Calculated properties

crystal; symmetry; case; method; remark; result; experimental value
Tb4Zn3Al; Im-3m; -; r2SCAN, from the optical spectrum; -; Drude plasma frequency 3.85 eV; -
TlTaTeO6; P312; -; r²SCAN; -; "modulus of rigidity (G) 24 GPa; modulus of elasticity in tension 63 GPa"; -
ErFe2Co2B; Cmm2; (110)-oriented surface; r²SCAN; -; E_surf 2.24 J m⁻²; -
Li2MgIn8; P4/mmm; (112) surface; r²SCAN; -; work function φ 3.96 eV; -
MgNb4VO12; P1; temperature: 300, mass of: Nb, mass: 180.9; Boltzmann equation in r2SCAN+U, with Nb's mass set to 180.9; without scattering by spins; "Tr(κph)/3 at T = 300 K from the phonon Boltzmann equation at the r2SCAN+U level, with one atomic species assigned a different mass 6.09 W/mK; largest principal value of the r2SCAN+U BTE lattice thermal conductivity tensor at 300 K after mass substitution on one element 7.31 W/mK; minimum over directions of the lattice thermal conductivity κl at 300 K from r2SCAN+U Boltzmann transport with mass substitution on one element 4.70 W/mK; lattice thermal conductivity anisotropy ratio κ_max/κ_min at 300 K (BTE, r2SCAN+U, one element's mass changed) 1.56; average κL without isotope scattering at 300 K (r2SCAN+U BTE, one element's mass changed) 6.09 W/mK; a-axis lattice thermal conductivity at 300 K (BTE, r2SCAN+U, atomic mass of one element modified) 6.41 W/mK"; -
CeFe2Al8; Pbam; -; r²SCAN; -; "theoretical density 4.33 g/cm^3; signed distance to the hull of all other phases (positive above) -22 meV atom⁻¹; atomization energy per atom 4.17 eV/atom; density of states at the Fermi energy 0.31 per eV per atom"; -
MgHg4Te5; I-4; -; r²SCAN; -; "theoretical density 6.94 g/cm^3; signed distance to the hull of all other phases (positive above) 10 meV atom⁻¹; atomization energy per atom 1.85 eV/atom"; -
zircon-type ScAsO4; I41/amd; -; r²SCAN; -; "theoretical density 4.41 g/cm^3; signed distance to the hull of all other phases (positive above) -113 meV atom⁻¹; atomization energy per atom 5.48 eV/atom"; -
Y2Ni2Al; Immm; -; r²SCAN; -; "mean linear thermal expansion coefficient at 300 K within the full quasi-harmonic approximation (r2SCAN) 13.6 ppm/K; lowest principal thermal expansivity at 300 K from r²SCAN -2.5 ppm/K; highest linear thermal expansivity over all directions at 300 K from r2SCAN 25.3 ppm/K"; -
CoHf6N4; Cmcm; -; r2SCAN+rVV10; -; "width of the energy window where the principal components of Re ε differ in sign 0.00 eV; chroma 6; lightness index L* 78; red–green coordinate a* 1; b* color value (+ yellow, − blue) 6; minimum plasma energy over polarizations 2.31 eV"; -
PrAsSe; P4/nmm; -; r2SCAN+rVV10; -; "theoretical density 6.70 g/cm^3; signed distance to the hull of all other phases (positive above) 31 meV atom⁻¹; density of states at the Fermi energy 0.15 per eV per atom"; -
Mg3V2O8; Cmce; -; AMSET (on r2SCAN's bands); -; "electron mobility in the photodiode 3.3 cm²/Vs; μh (photodiode) 4.5 cm²/Vs"; -
Sr2Sn; Pnma; -; r²SCAN; -; "theoretical density 4.25 g/cm^3; signed distance to the hull of all other phases (positive above) -65 meV atom⁻¹; atomization energy per atom 3.02 eV/atom"; density = 4.29 g/cm³ (NiSiTi type, X-ray diffraction)
CaIr2P2; P3221; -; r²SCAN; -; V/N 17.8 Å³ per atom; volume = 17.74 Å³/atom (diffraction)
BaV4O9; P4/n; -; r2SCAN+U; -; magnetic moment per atom 0.00 μB/atom; -
Cu2CdO4; I41/a; (211) surface; r2SCAN+U+rVV10; -; work function φ 6.24 eV; -
HfZrSeS5; Pm; -; HSE06; -; calculated energy band gap 1.77 eV; -
CaHfN2; R-3m; -; the Bethe-Salpeter equation for an X-ray absorption spectrum (on r2SCAN's bands); -; X-ray absorption cross section at the first maximum of the nitrogen K edge from the Bethe–Salpeter equation 1.39 Mb; -
ZnIn2SnO6; R3; -; G0W0 with spin-orbit coupling; -; calculated energy band gap 3.39 eV; -
Ruddlesden–Popper Ba3Sn2O7; -; -; r²SCAN; -; calculated lowest direct bandgap 2.92 eV; -
Ag3Sn; I4/mmm; gap: HSE06, wavelength: 248, period: 100, width: 30, height: 150; r2SCAN, with independent particles; -; "film refractive index at 248 nm 1.22; k (film, λ = 248 nm) 1.69"; -
AsTe2; C2/m; -; rev-vdW-DF2; -; "theoretical density 6.31 g/cm^3; signed distance to the hull of all other phases (positive above) 48 meV atom⁻¹; density of states at the Fermi energy 0.45 per eV per atom"; -
Ti2CF; R-3m; -; r²SCAN; -; V/N 11.3 Å³ per atom; -
HoRhO3; Pnma; -; r²SCAN; -; enthalpy of formation -2.48 eV/atom; -